Calculated properties

crystal & space group & expt. & functional & result \\
\hline
Sr4SnN4 & P-1 & - & HSE & calculated lowest direct bandgap 1.74 eV; bandgap calculated with spin–orbit coupling (SOC) 1.65 eV; calculated spin-orbit-corrected direct band-gap energy 1.74 eV \\
Y2O2(SO4) (yttrium oxysulphate) & C2/c & - & HSE & calculated lowest direct bandgap 7.05 eV; bandgap calculated with spin–orbit coupling (SOC) 6.97 eV \\
Cs2RbPuO5 & Immm & - & HSE & calculated lowest direct bandgap 3.12 eV \\
C3H4BrCdN3S & P21/c & - & HSE & calculated lowest direct bandgap 4.50 eV; bandgap calculated with spin–orbit coupling (SOC) 4.50 eV \\
Rb5(HF2)F4·2H2O & Pccn & - & HSE & calculated lowest direct bandgap 7.53 eV; bandgap calculated with spin–orbit coupling (SOC) 7.53 eV \\
AgHgI2 & P-1 & - & HSE & calculated lowest direct bandgap 2.86 eV; bandgap calculated with spin–orbit coupling (SOC) 2.30 eV; calculated spin-orbit-corrected direct band-gap energy 2.68 eV \\
Li3ScIn2O6 & C2/m & - & HSE & calculated lowest direct bandgap 4.90 eV; bandgap calculated with spin–orbit coupling (SOC) 4.63 eV \\
Bi4V2O11 & Cm & - & HSE & calculated lowest direct bandgap 3.75 eV; bandgap calculated with spin–orbit coupling (SOC) 3.35 eV; calculated spin-orbit-corrected direct band-gap energy 3.43 eV \\
K2Li2CeO4 & C2/m & - & HSE & calculated lowest direct bandgap 4.34 eV; bandgap calculated with spin–orbit coupling (SOC) 4.22 eV \\
NH4Sc(NH3)F4 & C2 & - & HSE & calculated lowest direct bandgap 7.68 eV; bandgap calculated with spin–orbit coupling (SOC) 7.68 eV \\
BaSnO3 & P21/c & BaSnO3 (cubic perovskite, Pm-3m): smallest direct gap 3.1 eV (single crystal, optical transmission); BaSnO3 (perovskite, Pm-3m): band gap 3.1 eV & HSE & calculated lowest direct bandgap 4.10 eV; bandgap calculated with spin–orbit coupling (SOC) 4.09 eV; calculated spin-orbit-corrected direct band-gap energy 4.09 eV \\
RbPbGaF6 & P312 & - & r²SCAN & calculated lowest direct bandgap 5.15 eV; bandgap calculated with spin–orbit coupling (SOC) 4.53 eV \\